{"formula": "Cu6TaTi2", "sg": "P6/mmm, No. 191", "case": "at 6 GPa", "xc": "EAM (force field)", "atomic volume [A^3/atom]": 13}
{"formula": "C8H6I2N2", "sg": "Pca21, No. 29", "xc": "PET-MAD-S 1.6+D3(BJ) (machine-learned potential)", "atomic volume [A^3/atom]": 13}
{"formula": "Fe2Mn7O6", "sg": "C2/m, No. 12", "xc": "PET-OMat-S (machine-learned potential)", "remark": "doubtful: it relaxed to a cell whose proportions differ from the given one's by over 8%", "atomic volume [A^3/atom]": 15}
{"formula": "ZnCu2Ni6", "sg": "Fmmm, No. 69", "xc": "HSE06", "remark": "doubtful: the cell isn't fully relaxed", "atomic volume [A^3/atom]": 12}
{"formula": "ZnRuLaSr3O8", "sg": "Amm2, No. 38", "case": "under biaxial strain of -1.6% in the (100) plane", "xc": "r2SCAN", "atomic volume [A^3/atom]": 14}
{"formula": "BiNa2RbHg3As", "sg": "P3m1, No. 156", "xc": "r2SCAN", "atomic volume [A^3/atom]": 31}
{"formula": "AlAgPtMo", "sg": "F-43m, No. 216", "xc": "PBEsol", "atomic volume [A^3/atom]": 15}
{"formula": "A15 Cr3Si", "case": "under biaxial strain of +3% in the (001) plane", "experiment": "unstrained Cr3Si (Pm-3n): volume = 11.81 Å³/atom (diffraction)", "xc": "r2SCAN", "atomic volume [A^3/atom]": 12}